First-principles data

[GGA-PBEsol] GeS, two-dimensional (2D) nanosheet, -0.8% uniaxial strain in its plane, at right angles to a shortest lattice vector: calculated band gap = 1.3 eV
[PBE+D3(BJ)] Cs2AgGaCl6 (P-3m1), +2.4% uniaxial strain along [0001]: calculated band gap = 2.5 eV
[HSEsol] HfGeO4 (P-4m2): calculated band gap = 2.3 eV
[HSE06@PBE] Mo4SeTe7 (Pm): calculated band gap = 1.1 eV
[HSEsol] CuBiNF (P3m1): calculated band gap = 1.1 eV
[HSE06@PBE] tetragonal LaOCl (P4/nmm), +3% biaxial strain in the (100) plane: calculated band gap = 6.6 eV
[HSE06@PBE] B6N5As (P-6m2): calculated band gap = 0.6 eV
[rev-vdW-DF2] Na6Sn2S7 (C2/c), -2.25% biaxial strain in the (100) plane, other dimensions held (remark: doubtful: the k-points may have missed a band edge, or a crossing of bands): calculated band gap = 2.0 eV
[HSEsol] BaCaTi2O6 (P4mm), +1.5% biaxial strain in the (001) plane: calculated band gap = 3.1 eV
[PBE+D3] SiGeS4 (P21): calculated band gap = 1.8 eV
[HSE06 hybrid DFT] CaMnSe2 (I41/amd): calculated band gap = 2.6 eV
[r2SCAN+D3(BJ)] Mg2AsCl (P3m1): calculated band gap = 1.9 eV
[optB88-vdW] Ti2Nb3N5 (C2/m), -1% uniaxial strain along [100]: calculated band gap = 0.0 eV
[HSE06 hybrid DFT] hexagonal diamond Si, +0.8% uniaxial strain along [0001]: calculated band gap = 1.0 eV; vs lab value: unstrained Si (4-layer polytype, P63/mmc): band gap = 1.2 eV (optical transmission)
[HSE06@PBE] WMo3S6Se2 (P-6m2) (remark: doubtful: the k-points may have missed a band edge, or a crossing of bands): calculated band gap = 1.2 eV
[GGA-PBE] Ag3In4Sb (Pm), +1.5% shear strain between [100] and [010]: calculated band gap = 0.0 eV
[HSEsol] rutile SnO2, +2% biaxial strain in the (001) plane: calculated band gap = 2.1 eV; vs lab value: unstrained SnO2 (rutile, P42/mnm): band gap = 3.8 eV (powder, UV-vis-NIR diffuse reflectance)
[HSE06 hybrid DFT] AgGaSSe (Pc), P1 order with 50% unlike pairs: calculated band gap = 1.5 eV; vs lab value: AgGaSSe (alloy, I-42d): band gap = 2.33 eV (nanostructure, UV-vis absorption edge extrapolation)
[DFT-LDA] NaNbO3 (Amm2): calculated band gap = 2.0 eV; vs lab value: NaNbO3 (Pbcm): band gap = 3.4 eV (approximate typical value)
[PBE0@PBE] CuPt-ordered GaAlAs2, +1.2% uniaxial strain along [0001]: calculated band gap = 2.2 eV
[r2SCAN meta-GGA] SnS2 (Fd-3m): calculated band gap = 1.5 eV; vs lab value: SnS2 (P-3m1): band gap = 2.1 eV (n-type)
[r2SCAN+rVV10] CaZrO3 (Pnma): calculated band gap = 2.8 eV
[PW91] ZnSnO3 (C2/m), -1.5% uniaxial strain along [001]: calculated band gap = 0.4 eV; vs lab value: unstrained ZnSnO3 (R-3): band gap = 3.7 eV (powder, optical absorption)
[r2SCAN+rVV10] BaK2S2 (P-3m1), +1% uniaxial strain along [11-20]: calculated band gap = 3.1 eV